DFT results

Compound & Space group & System & Method & Remark & Result & experiment \\
\hline
H4Li3Rh & Cmcm & neutral native Li interstitial (Li_i), 48-site supercell & vdW-DF & - & computed width of the largest electronic gap close to EF 0.558 eV; computed energy gap between occupied and unoccupied states 0.000 eV & - \\
HINa2S & P2_1/m & - & RS-DDH & - & computed width of the largest electronic gap close to EF 5.633 eV; computed energy gap between occupied and unoccupied states 5.633 eV & - \\
Al3As2In3P4 & P3m1 & - & HSE06 & - & computed width of the largest electronic gap close to EF 1.726 eV; computed energy gap between occupied and unoccupied states 1.726 eV & - \\
Ge2LaNbO8 & I-4 & - & r2SCAN & - & computed width of the largest electronic gap close to EF 3.016 eV; computed energy gap between occupied and unoccupied states 3.016 eV & - \\
Cl2PtTe & P2_1/m & Cl-site Se (Se_Cl) (1-fold site), 1/16 substitution & rVV10 & doubtful: the moment doesn't fit the electron count, so bands are partly filled on this k-mesh & computed width of the largest electronic gap close to EF 0.673 eV; computed energy gap between occupied and unoccupied states 0.000 eV & - \\
cinnabar (mercuric sulfide) & P3_221 & Hg-site Si (Si_Hg), 1/12 substitution & TASK & - & computed width of the largest electronic gap close to EF 0.556 eV; computed energy gap between occupied and unoccupied states 0.498 eV & undoped HgS (P3221): band gap 2.0 eV \\
SrTe4Y2 & P2/m & - & LDA & - & computed width of the largest electronic gap close to EF 0.603 eV; computed energy gap between occupied and unoccupied states 0.603 eV & - \\
MgO4Zn3 & Cmmm & Zn-site Cd (Cd_Zn) (site 2 of 2), 1/12 substitution & HSE06 & - & computed width of the largest electronic gap close to EF 2.839 eV; computed energy gap between occupied and unoccupied states 2.839 eV & Mg0.25Zn0.75O (alloy, wurtzite, P63mc): band gap 3.8 eV (film, 300 K, optical absorption) \\
3C-carborundum & - & - & r2SCANh & - & computed width of the largest electronic gap close to EF 2.285 eV; computed energy gap between occupied and unoccupied states 2.285 eV & band gap 2.2 eV (3C, 298 K) \\
Br2I2Nb & Immm & - & HISS & - & computed width of the largest electronic gap close to EF 2.105 eV; computed energy gap between occupied and unoccupied states 2.105 eV & - \\
As4Ga6InP3 & R3m & Ga-site Fe (Fe_Ga) (site 1 of 6), 1/18 substitution & HSE06 & doubtful & computed width of the largest electronic gap close to EF 0.870 eV & - \\
Mg2O4Pd & Cmmm & Pd-site Cu (Cu_Pd), 1/4 substitution & HSE06 & - & computed width of the largest electronic gap close to EF 1.762 eV; computed energy gap between occupied and unoccupied states 1.762 eV; net spin magnetisation per cell 1 μB; largest atomic spin magnetic moment 0.468 μB & - \\
Hf3SSe9Zr2 & P3m1 & - & HSE06+D3(BJ) & - & computed width of the largest electronic gap close to EF 1.032 eV; computed energy gap between occupied and unoccupied states 1.032 eV & - \\
Ge2STe & Cc & - & HISS+SOC & - & computed width of the largest electronic gap close to EF 0.717 eV; computed energy gap between occupied and unoccupied states 0.717 eV & - \\
Cd2PbSTe2 & P3m1 & neutral Cd monovacancy (V_Cd) (next to 4 Te), 24-site supercell & HSE06 & - & computed width of the largest electronic gap close to EF 1.567 eV; computed energy gap between occupied and unoccupied states 0.000 eV & - \\
Sb2Se2Te & R-3m & Sb-site Cd (Cd_Sb), 1/14 substitution & HSE06 & - & computed width of the largest electronic gap close to EF 0.804 eV; computed energy gap between occupied and unoccupied states 0.000 eV & - \\
silver tetrathiophosphate & Pmn2_1 & S-site Ge (Ge_S) (site 2 of 3), 1/16 substitution & HSE06 & - & computed width of the largest electronic gap close to EF 1.456 eV; computed energy gap between occupied and unoccupied states 1.456 eV & undoped Ag3PS4 (Pmn21): band gap 2.43 eV (powder, diffuse reflectance) \\
KLiMgO2 & C2/m & neutral Mg vacancy, 30-atom cell & HSE06 & - & computed width of the largest electronic gap close to EF 3.228 eV; computed energy gap between occupied and unoccupied states 0.771 eV; net spin magnetisation per cell 2 μB; largest atomic spin magnetic moment 0.692 μB & - \\
Cd3Mg3O8Zn2 & Amm2 & - & SOGGA11-X & - & computed width of the largest electronic gap close to EF 4.046 eV; computed energy gap between occupied and unoccupied states 4.046 eV & - \\
Cs3F6Rh & R-3 & neutral native Rh interstitial (Rh_i), 30-site supercell & DD-r2SCANH & - & computed width of the largest electronic gap close to EF 3.500 eV; computed energy gap between occupied and unoccupied states 3.500 eV; net spin magnetisation per cell 1 μB; largest atomic spin magnetic moment 1.011 μB & - \\
C6Si5Sn & R3 & C-site N (N_C) (site 2 of 4), 1/24 substitution & SCAN & - & computed width of the largest electronic gap close to EF 2.736 eV; computed energy gap between occupied and unoccupied states 0.000 eV & - \\
wurtz-stannite Ag2CdS4Si & - & Cd-site Co (Co_Cd), 1/4 substitution & HSE06 & - & computed width of the largest electronic gap close to EF 2.259 eV; computed energy gap between occupied and unoccupied states 2.259 eV; net spin magnetisation per cell 3 μB; largest atomic spin magnetic moment 2.605 μB & undoped Ag2CdS4Si (Pmn21): band gap 2.56 eV (powder, diffuse reflectance) \\
cubic double perovskite strontium aluminum tantalate & - & Ta-site Cu (Cu_Ta), 1/4 substitution & HSE06 & - & computed width of the largest electronic gap close to EF 3.968 eV; computed energy gap between occupied and unoccupied states 1.149 eV & - \\
CdZnGeSe4 & I-4 & - & WC & - & computed width of the largest electronic gap close to EF 0.817 eV; computed energy gap between occupied and unoccupied states 0.817 eV & - \\